| Crystal | Symmetry | System | measured | Method | Remark | Result |
|---|---|---|---|---|---|---|
| PdSeS | Pca2₁, orthorhombic | (010) slab, 11.4 Å film | bulk PdSeS (alloy, Pbca): band gap = 0.65 eV | DFT-PBEsol | doubtful: the gap is so narrow that the bands may be crossed or inverted | computed band gap E_g 0.1 eV |
| Sc₅InN₆ | Cmmm, orthorhombic | (010) slab, 20.5 Å film | - | MACE-MPA-0 (machine-learned potential) | - | surface formation energy 1.4 J m⁻² |
| Sc₂Pt | Pnma, orthorhombic | - | - | revPBE | - | DOS near E_F (about ±0.4 eV) 1.012 states/eV per atom |
| ZrTi5N6 | C2/m | - | - | MACE-MPA-0 (machine-learned potential) | - | lowest zone-centre optic mode frequency (negative when imaginary) 143.6 cm-1 |
| CuPt-ordered InAlP₂ | - | (11-20) slab, 10.1 Å film | - | DFT-PBE | - | mean nearest-neighbor separation 2.409 Å; slab thickness between the outermost nuclei 8.793 Å; closest atom–atom distance 2.342 Å |
| rhombohedral aluminum carbide | R-3m, rhombohedral | - | band gap = 2.3 eV (single crystal, optical absorption) | DFT-HSE06 | - | computed band gap E_g 2.2 eV |
| lithium bismuthate | R-3, rhombohedral | - | - | r2SCAN+rVV10 | - | formation energy -1.3 eV per atom |
| scandium aluminate | R3c, rhombohedral | Pb_Al, 12.5% Pb | - | PBE0 | - | computed HOMO-LUMO energy gap ΔE_HL 1.958 eV; total spin magnetic moment of the cell 1 μ_B; largest atomic spin magnetic moment 0.152 μ_B |
| hcp Cu | P63/mmc | - | Cu (Fm-3m): volume = 11.60 Å³/atom (diffraction) | DFT-PBEsol | - | V/N 11 Å^3/atom |
| Hf3Fe3Pb2Ge | P-6 | - | - | DFT-PBEsol | doubtful | DOS near E_F (about ±0.4 eV) 0.666 states/eV per atom; spin polarisation of the electronic states near the Fermi level -34.50 % |
| KLaC2O6 | Cm | (010) surface, 7.8 Å film | - | PBE+D4 | - | ionization potential (IP) 6.4 eV |
| 2H-germanium | - | (11-20) slab, 4.0 Å film, hydrogen-capped | - | PBE+rVV10L | - | E_vac − E_CBM 2.7 eV |
| TiGe2O6 | C2 | (001) surface, 5.9 Å film | - | DFT-PBE | - | E_vac − E_CBM 5.0 eV |
| SiC | P63/mmc | (11-20) surface, 7.1 Å film | - | DFT-PBEsol | - | mean nearest-neighbor separation 1.920 Å; slab thickness between the outermost nuclei 5.707 Å; closest atom–atom distance 1.862 Å |
| WGeSi | I4mm, tetragonal | (100) slab, 4.9 Å film | - | PET-OMAD-S (machine-learned potential) | - | surface formation energy 2.3 J m⁻² |
| InVC₂ | P3m1, trigonal | Liᵢ⁰, 36-atom cell | - | DFT-PBEsol | doubtful: the moment doesn't fit the electron count, so bands are partly filled on this k-mesh | total spin magnetic moment of the cell 0.554 μ_B; largest atomic spin magnetic moment 0.068 μ_B |